Calculated properties

## L10 CuNi (space group P4/mmm)
r2SCAN meta-GGA results
mean magnitude of the group velocity on the Fermi surface: 3.237 10⁵ m/s

## MoW2Si6 (space group C222), biaxially strained by +1% in the (010) plane, cell otherwise fixed
DFT (PBEsol) results
mean distance to the closest neighbouring atom: 2.580 Å
minimum first-shell distance around Mo: 2.588 Å
maximum distance from Mo to its first-shell neighbors: 2.670 Å

## rock salt MgTe, starting from the P3121 structure
PET-MAD-S 1.6+D3(BJ) (machine-learned potential) results
formation enthalpy: -1.02 eV per atom
measured: MgTe (phase not stated): formation enthalpy -209.3 kJ/mol (298.15 K)

## Pd2GeSi (space group Pmn2_1)
RPBE results
electronic DOS in a window of about ±0.2 eV centered on the Fermi energy: 0.311 states/eV per atom

## Zr2SiN3 (space group P-3m1)
DFT (PBE) results
remark: doubtful: it includes the strain energy of another functional's geometry
formation enthalpy: -1.00 eV per atom

## Ti2ZrHfSi4 (space group Pm), +3% uniaxial strain parallel to [010]
DFT (PBEsol) results
maximum distance from Si to its first-shell neighbors: 2.825 Å
mean strain normal to the load axis: -0.814 %

## Zr2Ti2CrN5 (space group Immm)
DFT (PBEsol) results
unit-cell edge length a: 3.078 Å
unit-cell parameter b: 4.367 Å
c: 15.35 Å
theoretical density: 6.441 g cm⁻³
mean distance to the closest neighbouring atom: 2.133 Å
minimum first-shell distance around Cr: 2.149 Å

## Hg4Mg4S5Se3 (space group R3m)
PET-OMat-S (machine-learned potential) results
c44: 14.61 GPa
Hill-averaged Poisson ratio: 0.348
longitudinal sound speed in the polycrystalline material: 3.692 km/s
isotropic aggregate VS: 1.781 km/s
elastic-constant Debye temperature TD: 200.2 K

## Cs2SnBr3I3 (space group Fmm2), +2.4% biaxial strain in the (100) plane
DFT (PBE) results
maximum distance from Br to its first-shell neighbors: 2.684 Å
perpendicular strain ε⊥ along the (100) normal: -2.661 %

## TaTiSi4 (space group Amm2)
DFT (PBEsol) results
maximum distance from Ta to its first-shell neighbors: 2.921 Å

## TaSi5C6 (space group P3m1), -2.4% biaxial strain in the (11-20) plane
LAK results
electronic DOS in a window of about ±0.4 eV centered on the Fermi energy: 0.138 states/eV per atom

## HfS2, two-dimensional structure, biaxial strain ε∥ = +1.5%
r2SCAN meta-GGA results
remark: without LO-TO splitting
highest phonon wavenumber at q = 0 (without LO–TO splitting): 320 cm^-1

## BiSnSbTe4, two-dimensional structure, biaxial strain ε∥ = +3%
HSE06@PBE results
theoretical energy gap: 0.78 eV

## Al4P2AsSb (space group Pmm2), +2% uniaxial strain along [010]
SevenNet-l3i5 (machine-learned potential) results
remark: without LO-TO splitting
highest phonon wavenumber at q = 0 (without LO–TO splitting): 374 cm^-1

## BO2N, two-dimensional structure
DFT-LDA results
remark: doubtful
electron affinity χ: 7.50 eV

## NbBiPb2O6 (space group Amm2)
AM05 results
theoretical smallest direct gap: 1.923 eV

## InTaSe2 (space group P-6m2)
DFT (PBEsol) results
unit-cell edge length a: 3.387 Å
c: 9.219 Å
theoretical density: 8.225 g cm⁻³
mean distance to the closest neighbouring atom: 2.664 Å
minimum first-shell distance around Ta: 2.572 Å
maximum distance from Ta to its first-shell neighbors: 2.572 Å

## MoWS4 (space group P-6m2)
rev-vdW-DF2 results
mean atomic volume: 17.9 Å^3/atom

## ReTaS2Te2 (space group P-6m2)
r²SCAN+D3(BJ) results
theoretical density: 8.990 g cm⁻³
mean distance to the closest neighbouring atom: 2.584 Å
unit-cell edge length a: 3.397 Å
c: 12.69 Å
average Re-site bond length (6 nearest neighbors): 2.685 Å

## Al2CuCo (space group P4/mmm)
SevenNet-0 (machine-learned potential) results
bulk modulus B: 127 GPa

## MoTaS3Se (space group P-3m1), -1.2% uniaxial strain parallel to [11-20]
PBE+D3(BJ) results
mean strain normal to the load axis: 0.233 %

## SnSi3 (space group Fmm2)
GFN1-xTB (tight binding) results
mean atomic volume: 25.4 Å^3/atom

## HgO (space group F-43m)
DFT (PBE) results
mean atomic volume: 18.8 Å^3/atom
measured: HgO (Imm2): volume 16.13 Å³/atom (diffraction)

## gamma-GeTe (space group Pnma)
MACE-MPA-0 (machine-learned potential) results
remark: doubtful: it includes the strain energy of another functional's geometry
ΔE relative to the B1 phase: 2.91 meV atom⁻¹

## MgGe2SiO5 (space group P3m1)
r²SCAN+rVV10 results
formation enthalpy: -1.64 eV per atom

## Sn3ZrS8 (space group Pm)
rev-vdW-DF2 results
remark: doubtful: the gap is so narrow that the bands may be crossed or inverted
theoretical smallest direct gap: 0.619 eV

## Mo2S3Se, two-dimensional structure, +1.5% uniaxial strain along the shortest lattice vector, other dimensions fixed
SCAN results
direction-averaged hole mass mh (harmonic mean): 2.418 m_e

## AsSbSe2Te (space group R3m)
PBE+D3(BJ) results
remark: without LO-TO splitting
highest phonon wavenumber at q = 0 (without LO–TO splitting): 209 cm^-1

## AgAl (space group R-3m)
DFT (PBE) results
electronic DOS in a window of about ±0.2 eV centered on the Fermi energy: 0.322 states/eV per atom
mean magnitude of the group velocity on the Fermi surface: 10.06 10⁵ m/s

## Mo4SSe7 (space group Pm), -2% uniaxial strain along [100]
r²SCAN+D3(BJ) results
remark: doubtful
CBM effective mass: 0.56 m_e

## GaAlCs2S4 (space group C2), (001) in-plane biaxial strain of +2.4%
MS2 results
strain energy Es: 1.784 meV atom⁻¹
mean biaxial stress (tension positive): 0.579 GPa

## Sr4N2O (space group I4/mmm)
MACE-MPA-0 (machine-learned potential) results
mean atomic volume: 21.8 Å^3/atom